We ran PET-MAD-S 1.6 (machine-learned potential) on Cs2TeBrF6 (Fm-3m) and found that its volume is 25 Å³ per atom.
We ran SevenNet-0 (machine-learned potential) on RuCo2Ni2Si10 (I4mm) (-1.5% biaxial strain parallel to (001)) and found that its volume is 13 Å³ per atom.
When HfNiP (Pnma) is calculated with PBE, the volume is 14 Å³ per atom.
We ran MACE-MPA-0 (machine-learned potential) on tin dioxide (C2/c) and found that its volume is 17 Å³ per atom. Experimentally, SnO2 (P42/mnm) has a volume of 11.91 Å³/atom (diffraction).
When Cr6RuIrN2 (P4/mmm) is calculated with PBE, the volume is 11 Å³ per atom.
When Pb2ZrGeN4 (Cm) is calculated with LDA, the volume is 16 Å³ per atom.
When WBiI (P-6m2) is calculated with rev-vdW-DF2, the volume is 25 Å³ per atom.
We ran MACE-MPA-0 (machine-learned potential) on osmium (P6_3/mmc) (pressure: 7.5 GPa) and found that its volume is 14 Å³ per atom. In experiments on Os (P63/mmc) at ambient pressure, the volume is 13.99 Å³/atom (diffraction).
When Al5BN3P3 (Cm) is calculated with PBEsol, the volume is 14 Å³ per atom.
When B2NAs (P-6m2) is calculated with LDA, the volume is 13 Å³ per atom.
We ran PBEsol on Ni6GaAl (P4/mmm) (-1.5% biaxial strain in the (001) plane) and found that its volume is 11 Å³ per atom.
When yttrium tantalate (P-4m2) is calculated with r2SCAN, the volume is 11 Å³ per atom. Experiment gives YTaO4 (P2/c) a volume of 12.22 Å³/atom (diffraction).